Computed values

MS2 predicts that a neutral O interstitial in Ti5Ge3 in P63/mcm (32-atom cell, Ge-rich) (remark: doubtful: it includes the strain energy of another functional's geometry) has a formation energy of -5.67 eV.

DFT-PBE gives neutral V_{O} (4-fold site) in tetragonal SrTiO3 in I4/mcm, No. 140 (40-atom cell) (remark: doubtful: the moment doesn't fit the electron count, so bands are partly filled on this k-mesh) a net spin moment of the cell of 1.489 μB and a largest spin moment on one atom of 0.162 μB.

DFT-PBEsol gives the (010) surface plane of AuAg in Pmmn, No. 59 (10.1 Å film) a surface energy of 1.13 J/m2.

PBE+D3(BJ) predicts that Se_{S} (site 1 of 4) in Mo3ReS8 in Pmm2, No. 25 (1 in 16) has a density of states within about 0.4 eV of the Fermi level of 0.208 states/eV per atom.

Measurements on FeAl (Pm-3m) find an ordered moment of 0 μB (for Fe). DFT-PBE predicts that FeAl in Pm-3m has a density of states within about 0.2 eV of the Fermi level of 1.118 states/eV per atom, a mean Fermi velocity of 3.056 10⁵ m/s, a spin polarisation near the Fermi level of -76.13 % and a largest spin moment on one atom of 0.740 μB.

DFT-PBEsol predicts that a film with its surfaces parallel to the (100) planes of TiSi (about 10 Å thick, with C for the outermost Si) has a work function of 3.05 eV.

EAM (force field) predicts that the (010) surface of CoPtNi in Imm2 (5.4 Å film) has a surface energy of 2.40 J/m2.

DFT-r2SCAN predicts that HgZn3Te2Se2 in Cm, No. 8 has an electron effective mass of 0.09 m_e.

DFT-HSE06 gives neutral V_{In} in InGa2P3 in P21, No. 4 (24-atom cell) a calculated widest gap near the Fermi level of 1.123 eV and a calculated gap between filled and empty levels of 0.000 eV.

PBE+D3(BJ) gives Sb substituting for Se (next to 3 Mo) in TaMoS2Se2 in P3m1 (1 in 8) a lattice constant a of 3.302 Å, a lattice constant c of 12.28 Å, a mean distance from the doped site to its 3 nearest neighbours of 2.762 Å and a change in volume per atom of 0.195 %.

TPSS gives a neutral Al-on-As antisite (site 6 of 7) in Al8As7Sb in Pm (32-atom cell) (remark: doubtful: the moment doesn't fit the electron count, so bands are partly filled on this k-mesh) a calculated widest gap near the Fermi level of 0.774 eV and a calculated gap between filled and empty levels of 0.000 eV.

MACE-MPA-0+D3(BJ) (machine-learned potential) predicts that the (110) surface plane of zincblende MgSe in F-43m, No. 216 (6.3 Å film) has a surface energy of 0.66 J/m2.